DFT results

Crystal; Symmetry; experiment; Method; Remark; Computed band gap [eV]
ZnHg₂S₃; Cmc2₁; -; DD-r2SCANH with spin-orbit coupling; -; 1.4
ZnFe₄; I4/m; -; r²SCAN; -; 0.0
Mg3Sn2O7; Cmc21; -; r2SCANh; -; 4.2
NiAs-type barium oxide; -; BaO (rocksalt, Fm-3m): band gap = 4.0 eV; HSE06; -; 3.8
Pb₂ZrTiO₆ (PZT 50/50); I4mm; -; r2SCANh; -; 3.4
breithauptite (nickel antimonide); -; -; revTPSS; -; 0.0
olivine-type InLiSiO₄; -; -; HSE06; -; 5.1
InGaS3; P61; band gap = 2.73 eV (imaging spectroscopic ellipsometry); r2SCAN+rVV10; -; 2.6
InScS₃; R3m; -; HSE06; -; 2.5
AlTe (aluminum monotelluride); P6₃/mmc; -; HSE06; -; 1.5
Tm3Rh4Cd; R-3m; -; r²SCAN; 4f levels left out; 0.0
SnHo₂I₂; R-3m; -; DD-RSH-CAM; 4f levels left out; 0.2
AlGa₂N₃; Imm2; AlGa2N3 (alloy, P63mc): band gap = 4.09 eV (film, photoluminescence peak); HSE06; -; 3.8
CaAs₂; I4₁22; -; HSE06; -; 0.9
GaAg₂Te₃; Cc; -; r2SCAN+rVV10; -; 0.0
Mo₂Ca₃O₇; Cmc2₁; -; HSE06; -; 1.6
K₃SbSe₃; P2₁3; -; HSE06; -; 3.1
chalcopyrite magnesium germanium phosphide; -; MgGeP2 (sphalerite, F-43m): band gap = 2.0 eV; HSE06+D3; -; 2.0
Cu₃PSe₂S₂; C2; -; HSE06; -; 1.5
V₂Zn₄O₉; P2₁; -; DD-r2SCANH with spin-orbit coupling; -; 4.9
BaGeTeO₆; P312; -; r²SCAN; -; 3.9
Sc₂GeCl₂; R-3m; -; HSE06; -; 0.2
rutile germanium dioxide; -; band gap = 4.6 eV (rutile); r2SCAN+U; -; 2.5
ZrRa₂S₄; I4/mmm; -; r2SCAN+rVV10; -; 1.0
YTa3O9; P21/m; -; HSE06; -; 4.1
chalcopyrite SnMgP₂; -; -; HSEsol; -; 2.1
MgSn2O3; Pnma; -; HSE06; -; 1.6
hexagonal AlPdY; P-62m; -; r²SCAN; -; 0.0
scheelite-type calcium molybdate; -; band gap = 4.5 eV (tetragonal scheelite, single crystal, optical absorption); HSE06; -; 4.9
ScBiTe₃; R3m; -; HSE06; without spin-orbit coupling; 1.3
PtBaSi; P2₁3; -; r²SCAN; -; 0.0
Bi₂Ba₅O₂; Cc; -; HSEsol; -; 1.3